Computed values

| Crystal | Space group | Theory | Remark | Result | observed |
|---|---|---|---|---|---|
| orthorhombic URe<sub>2</sub> | - | r2SCAN | metallic, and in good metals electrons carry most of the heat | bulk over shear modulus 6.67; longitudinal sound speed 3.53 km/s; transverse sound speed 1.25 km/s; mean sound speed 1.42 km/s; Debye temperature 161 K; minimum lattice thermal conductivity 0.49 W/(m K) | - |
| LiAgPb2F6 | R-3 | r2SCAN | - | electron mass (in the ab plane) 0.98 m_e; electron mass (along c) 0.82 m_e | - |
| Sr<sub>2</sub>Bi<sub>2</sub>Te<sub>5</sub> | #164 | r²SCAN+rVV10 | - | nearest neighbours (Bi–Te) 3.08 Å; nearest neighbours (Sr–Te) 3.29 Å | - |
| dicerium tricarbide | #220 | r2SCAN | - | electrons per atom (filled shells, Ce 5d) 2.1; band centre from the Fermi level (filled shells, Ce 5d) -3.04 eV; electrons per atom (filled shells, Ce 4f) 1.0; band centre from the Fermi level (filled shells, Ce 4f) -0.63 eV; electrons per atom (filled shells, C 2p) 2.9; band centre from the Fermi level (filled shells, C 2p) -3.95 eV | - |
| Ba<sub>2</sub>Cd<sub>2</sub>P<sub>3</sub> | #12 | r²SCAN+rVV10 | - | formation energy -0.91 eV/atom | - |
| C<sub>8</sub>H<sub>6</sub>ClNO<sub>2</sub> | #19 | r²SCAN+rVV10 | - | quadrupole coupling size (Cl) 69.4 MHz; highest NQR line (Cl) 34.8 MHz | - |
| TaIrZn<sub>2</sub> | #59 | r2SCAN | - | interband ε2 (3 eV) 15; interband ε2 (5 eV) 14 | - |
| La<sub>2</sub>Cu<sub>4</sub>Ge<sub>3</sub>As | #99 | r2SCAN | - | wavelength (dip in reflectance) 670 nm; reflectance (dip in reflectance) 47 % | - |
| YTiSi<sub>2</sub>O<sub>7</sub> | #5 | r²SCAN+U | - | elastic constant (C11) 334 GPa; elastic constant (C12) 105 GPa; elastic constant (C13) 125 GPa; elastic constant (C22) 205 GPa; elastic constant (C23) 123 GPa; elastic constant (C33) 218 GPa | - |
| Rb3HgGe2Br9 | P-3m1 | r²SCAN+rVV10 | - | hole mass (in the ab plane) 0.49 m_e; hole mass (along c) 0.24 m_e | - |
| C<sub>6</sub>H<sub>20</sub>N<sub>4</sub>Si | #2 | r²SCAN+rVV10 | - | formation energy -0.15 eV/atom | - |
| Co<sub>5</sub>RhAl<sub>6</sub> | #65 | r2SCAN | - | elastic constant (C44) 149 GPa; elastic constant (C55) 149 GPa; elastic constant (C66) 97.5 GPa | - |
| La<sub>3</sub>NiGe<sub>3</sub> | #12 | r2SCAN | - | elastic constant (C44) 54.1 GPa; elastic constant (C55) 26.9 GPa; elastic constant (C66) 34.3 GPa; elastic constant (C15) -7.4 GPa; elastic constant (C25) 8.1 GPa; elastic constant (C35) 1.4 GPa | - |
| Hf<sub>8</sub>Co<sub>2</sub>Pt | #12 | r2SCAN | - | states at Fermi level with spin-orbit coupling 0.57 per eV per atom; cohesive energy with spin-orbit coupling 5.96 eV/atom | - |
| Ra<sub>2</sub>ScTaO<sub>6</sub> | #225 | r2SCAN | - | nearest neighbours (Ta–O) 2.01 Å; nearest neighbours (Sc–O) 2.15 Å; nearest neighbours (Ra–O) 2.95 Å | - |
| CuZn<sub>2</sub>TeO<sub>6</sub> | #14 | r2SCAN | - | elastic constant (C11) 241 GPa; elastic constant (C12) 137 GPa; elastic constant (C13) 114 GPa; elastic constant (C22) 329 GPa; elastic constant (C23) 103 GPa; elastic constant (C33) 132 GPa | - |
| NaLiFeI<sub>5</sub> | #15 | r²SCAN+U+rVV10 | - | nearest neighbours (Fe–I) 2.55 Å; nearest neighbours (Li–I) 2.73 Å; nearest neighbours (Na–I) 3.07 Å | - |
| Ba6SrCa8 | R-3 | r2SCAN | - | bulk modulus 12 GPa | - |
| UNH | R-3m | r2SCAN | - | wavelength (dip in reflectance) 550 nm; reflectance (dip in reflectance) 18 % | - |
| Ni<sub>2</sub>VGa | #123 | r2SCAN | - | resistivity times mean free path along worst axis 13.2 ×10⁻¹⁶ Ω m²; spin polarisation of current 47 % | - |
| Li2GdTmF8 | I-4 | HSE06 | 4f levels left out | calculated least direct gap 10.14 eV | - |
| GdCu<sub>3</sub>Fe<sub>4</sub>O<sub>12</sub> | #204 | r²SCAN+U | - | mean electron effective mass 15.00 m_e | - |
| CaCo<sub>4</sub>As<sub>12</sub> | #204 | r2SCAN | - | elastic constant (C11) 236 GPa; elastic constant (C12) 55.6 GPa; elastic constant (C44) 67.5 GPa | - |
| C12H10Cl2NNaO5 | P-1 | r²SCAN+rVV10 | - | bulk modulus 19 GPa | - |
| Ra<sub>2</sub>MnMoO<sub>6</sub> | #225 | r²SCAN+U shifted to the HSE06 gap | - | refractive index at long wavelengths 2.25; electronic permittivity 5.08; refractive index at 589 nm 2.36; onset of direct absorption at 1 per μm 2.96 eV; calculated onset above band gap 0.25 eV; onset of direct absorption at 10 per μm 4.02 eV | - |
| Y<sub>6</sub>P<sub>2</sub>TeSe<sub>3</sub> | #12 | r2SCAN | - | bulk modulus 78 GPa | - |
| Ba5Er8Zn4O21 | I4/m | r2SCAN | - | formation energy -3.21 eV/atom | - |
| Ag2Te2Se | C2/m | r²SCAN+rVV10 | metallic, and in good metals electrons carry most of the heat | bulk over shear modulus 8.86; longitudinal sound speed 3.13 km/s; transverse sound speed 0.98 km/s; mean sound speed 1.12 km/s; Debye temperature 113 K; minimum lattice thermal conductivity 0.32 W/(m K) | - |
| RbKTe | Pnma | r²SCAN+rVV10 shifted to the HSE06 gap | - | onset of direct absorption at 1 per μm 2.87 eV; calculated onset above band gap 0.09 eV; onset of direct absorption at 10 per μm 3.77 eV; direct absorption at 589 nm 0.00 per μm; efficiency of an ideal solar cell 0.5 μm thick by direct absorption 6.3 % | - |
| KAg5S3 | P-62c | r2SCAN | - | volume 22.7 Å³/atom | volume 22.28 Å³/atom (296 K, diffraction) |
| AgCoF<sub>4</sub> | #65 | r²SCAN+U | elastically unstable | elastic constant (C11) 95.3 GPa; elastic constant (C12) 33.6 GPa; elastic constant (C13) 46.0 GPa; elastic constant (C22) 138 GPa; elastic constant (C23) 67.4 GPa; elastic constant (C33) 135 GPa | - |
| KAgBiCl<sub>5</sub> | #15 | HSE06 | - | calculated least direct gap 3.92 eV; calculated band gap with spin-orbit coupling 2.96 eV; calculated least direct gap with spin-orbit coupling 2.99 eV | - |